Calculated properties

Ba3SrGa3Al3O12Te in R3
functional: r2SCAN
volume: 20 A^3/atom

NaGa3SnP4 in P3m1
functional: r2SCAN+rVV10
bulk modulus K: 61 GPa

Zr3N4 in Cmmm, (100) surface
functional: r2SCAN
surface energy γ: 1.1 J/m2

NiWO4 in P2/c
functional: r2SCAN+U
remark: without LO-TO splitting
highest optical phonon frequency at Γ: 893 cm⁻¹
expt.: highest zone-centre phonon = 892 cm⁻¹ (monoclinic wolframite, single crystal, 300 K, polarized Raman scattering)